InGa(PO4)2 (C2/m)
functional: r²SCAN
atomic volume: 11.2 Å³ per atom

Ag8HgIn8GeTe7S7 (P1)
functional: HSEsol
atomic volume: 28.3 Å³ per atom

titanium tungsten carbide (Ti4WC5) (I4/m)
functional: r²SCAN
atomic volume: 10.1 Å³ per atom

Ni5SiO7 (C2/m)
functional: r2SCAN+U
atomic volume: 9.4 Å³ per atom

Co3VN4 (P-43m)
functional: r²SCAN
atomic volume: 10.3 Å³ per atom

rubidium sodium aluminum silicide (RbNaAl2Si2) (Pmma)
functional: r²SCAN
atomic volume: 25.2 Å³ per atom

cobalt germanide (Co3Ge2) (R-3m)
functional: r²SCAN
atomic volume: 13.0 Å³ per atom

cesium bismuth hafnium oxide (Cs5BiHfO3) (Cmc2_1)
functional: r2SCAN+rVV10
atomic volume: 37.4 Å³ per atom

titanium beryllium nitride (Ti2BeN) (Cmcm)
functional: PBEsol
atomic volume: 11.3 Å³ per atom

Ca3MgCdO5 (Cm)
functional: r²SCAN
atomic volume: 12.7 Å³ per atom

lanthanum osmium boride (LaOs4B4) (P4_2/n)
functional: r²SCAN
atomic volume: 12.9 Å³ per atom

HgCd11Zn11BeO24 (P1)
functional: B3LYP
atomic volume: 14.2 Å³ per atom

SrCaCeIrO6 (P21)
functional: r2SCAN+U
atomic volume: 13.6 Å³ per atom

vanadium monoboride (Pnma), no spin
functional: r²SCAN
atomic volume: 9.0 Å³ per atom
experiment: VB (Cmcm): volume 9.43 Å³/atom (diffraction)

TiTaPb intermetallic (P4/nmm)
functional: r²SCAN
atomic volume: 22.1 Å³ per atom

Ca6Ti5H4O14 (P1), no spin
functional: r2SCAN+U
atomic volume: 11.7 Å³ per atom

Sr4O3 (R-3m)
functional: rev-vdW-DF2
atomic volume: 21.0 Å³ per atom

TiTaRu2 intermetallic (Fm-3m)
functional: r²SCAN
atomic volume: 15.1 Å³ per atom

TaMo2Te5I (Pmmn)
functional: r²SCAN
atomic volume: 27.6 Å³ per atom

technetium germanide (Tc5Ge3) (I4/mcm)
functional: r²SCAN
atomic volume: 14.2 Å³ per atom

AgCuSb2S4 (C2/c)
functional: r2SCAN+D4
atomic volume: 22.6 Å³ per atom

K16PdTi15S40 (P1)
functional: r2SCANh
atomic volume: 24.2 Å³ per atom

Ir9O (P21/m)
functional: r²SCAN
atomic volume: 14.1 Å³ per atom

cesium silver bismuth selenide (Cs2AgBiSe3) (P2_13)
functional: r2SCAN+rVV10
atomic volume: 36.1 Å³ per atom

cadmium cyanamide (R-3m)
functional: r2SCAN+rVV10
atomic volume: 13.0 Å³ per atom
experiment: volume 13.10 Å³/atom (diffraction)

barium terbium oxide (Ba3Tb4O9) (R32)
functional: r²SCAN
atomic volume: 17.3 Å³ per atom

AcPtGa3 intermetallic (I4mm)
functional: r²SCAN
atomic volume: 21.0 Å³ per atom

corundum-type Mg4Ta2O9
functional: HSE06
atomic volume: 10.8 Å³ per atom
experiment: volume 10.82 Å³/atom (diffraction)

lithium strontium antimonide (LiSrSb) (P6_3/mmc)
functional: r²SCAN
atomic volume: 28.2 Å³ per atom
experiment: LiSrSb (Pnma): volume 27.29 Å³/atom (diffraction)

olivine lithium iron arsenate
functional: r2SCAN+U
atomic volume: 11.2 Å³ per atom

calcium palladium zinc phosphide (Ca2Pd7ZnP3) (I-4m2)
functional: r²SCAN
atomic volume: 16.7 Å³ per atom

CsSc12In11Ta4Se36 (C2/m)
functional: r2SCAN+rVV10
atomic volume: 28.9 Å³ per atom